At the PBEsol+SOC level, monoclinic MnBaSO in #11 (+2% biaxial strain in the (010) plane) shows a magnetic moment of 0.0 μB per atom.
According to r2SCAN meta-GGA, L12 NiPt₃ in #221 (remark: doubtful) has a magnetic moment of 0.4 μB per atom.
According to DFT-LDA, rhombohedral MoNaCl₆ in #148 (+2% uniaxial strain along [0001]) has a magnetic moment of 0.1 μB per atom.
At the OFR2 level, WRuCoNi in Pmmm (+3% biaxial strain in the (001) plane, other dimensions held) shows a magnetic moment of 0.2 μB per atom.
At the r2SCAN meta-GGA level, tetragonal Ga₃Al₃Ru₂Mn₄ in #139 shows a magnetic moment of 1.1 μB per atom.
According to DFT (PBEsol), tetragonal MnPtCo₂Cu₂ in #123 has a magnetic moment of 1.2 μB per atom.
At the HSE06 hybrid DFT level, LaCo4Ga in Cmmm shows a magnetic moment of 1.3 μB per atom.
According to AM05+U+SOC, tetragonal Mn₂BaSb₂O in #123 has a magnetic moment of 0.0 μB per atom.
At the HSE06 hybrid DFT level, rhombohedral PtNiF₆ in #148 shows a magnetic moment of 0.2 μB per atom. In the lab, it shows a saturation moment per atom of 0.136 μB (LiSbF6 type, 4.2 K, magnetization vs 1/H).
According to DFT (PBEsol), cubic Cu₂GdMg in #225 has a magnetic moment of 1.8 μB per atom.
According to AM05, VIrO4 in Cmmm has a magnetic moment of 0.1 μB per atom.
At the HSE06 hybrid DFT level, orthorhombic FeNbW in #74 shows a magnetic moment of 0.8 μB per atom.
At the HSEsol level, tetragonal Ir₂GdSi₂ in #139 shows a magnetic moment of 0.0 μB per atom.
At the MGGAC level, rhombohedral CeK₂CsCl₆ in #146 shows a magnetic moment of 0.1 μB per atom.
At the TM level, rhombohedral AuCoFe₃Ti in #160 (remark: doubtful) shows a magnetic moment of 1.2 μB per atom.
According to MVS, Heusler Fe₂MnSi (+1.6% biaxial strain in the (110) plane, other dimensions held) has a magnetic moment of 1.8 μB per atom. Experimentally, unstrained Fe2MnSi (Fm-3m) has a saturation moment per atom of 0.625 μB (isothermal magnetization at 100 K).